DFT results

Ga2AlAs3 [Imm2], +1% biaxial strain in the (001) plane
functional: SevenNet-l3i5 (machine-learned potential)
atomic volume: 24.0 A^3/atom

rutile-type O2Zr
functional: WC
atomic volume: 12.8 A^3/atom
measured: O2Zr (P21/c): volume 11.88 Å³/atom (diffraction)

chalcopyrite AgGaSe2, +3% equibiaxial strain in (001)
functional: PET-MAD-S 1.6+D3(BJ) (machine-learned potential)
atomic volume: 24.6 A^3/atom
measured: unstrained AgGaSe2 (I-42d): volume 24.42 Å³/atom (diffraction)

CCrHf [P3m1, no. 156]
functional: revPBE
atomic volume: 13.3 A^3/atom

tiemannite (HgSe), +2.4% equibiaxial strain in (111)
functional: Stillinger-Weber (force field)
atomic volume: 28.9 A^3/atom
measured: unstrained HgSe (F-43m): volume 28.07 Å³/atom (diffraction)

Ni4Pd3 [R-3m, no. 166], magnetic moments reversed on every other (11-20) plane
functional: PBE
atomic volume: 13.0 A^3/atom

B2CNi2Y [I4/mmm, no. 139]
functional: PET-OMat-S (machine-learned potential)
atomic volume: 10.9 A^3/atom

GeRb8S8Sn [F-43m, no. 216], +1.5% uniaxial strain parallel to [001]
functional: PBEsol
atomic volume: 32.6 A^3/atom

GeIn2O7Si [Cm, no. 8]
functional: PBEsol
atomic volume: 12.5 A^3/atom

Co3Pt [Pm-3m]
functional: r2SCAN
atomic volume: 12.2 A^3/atom

CdS2Zn [P3m1, no. 156], ordered, space group P3m1, 38% unlike pairs
functional: LDA
atomic volume: 21.6 A^3/atom

AlBNAs [P-6m2]
functional: PBE+D3(BJ)
atomic volume: 16.3 A^3/atom

Br2NNa4P [P3m1, no. 156]
functional: PBE
atomic volume: 23.5 A^3/atom

BF4InTe [F-43m, no. 216]
functional: SevenNet-l3i5 (machine-learned potential)
atomic volume: 18.2 A^3/atom

AlN5Sc2Y2 [Cm, no. 8]
functional: PBEsol
atomic volume: 12.1 A^3/atom

CrN2Zr [P-6m2, no. 187]
functional: PBE
atomic volume: 10.3 A^3/atom

Hf3O8Ti [Amm2, no. 38]
functional: PET-OMat-S (machine-learned potential)
atomic volume: 11.0 A^3/atom

InO6ScZn3 [R3m, no. 160]
functional: MACE-MPA-0+D3(BJ) (machine-learned potential)
atomic volume: 12.7 A^3/atom

BIn3N6Y2 [Pmm2, no. 25], at 4 gigapascals
functional: PBEsol
atomic volume: 12.4 A^3/atom

CNbTi [P3m1, no. 156], -1.5% equibiaxial strain in (0001)
functional: PBE
atomic volume: 13.3 A^3/atom

TaNbCo6 [P-6m2], +2.4% biaxial strain in the (0001) plane
functional: PBEsol
atomic volume: 12.0 A^3/atom

Pb2SeTe3Zn2 [Pmmm, no. 47]
functional: MACE-MPA-0 (machine-learned potential)
atomic volume: 29.0 A^3/atom

AlGaO6W [P-421m, no. 113], -1% equibiaxial strain in (001)
functional: SevenNet-0+D3(BJ) (machine-learned potential)
atomic volume: 10.1 A^3/atom

AgZn [P4/mmm, no. 123]
functional: PBE
atomic volume: 16.1 A^3/atom
measured: AgZn (Pm-3m): volume 15.72 Å³/atom (diffraction)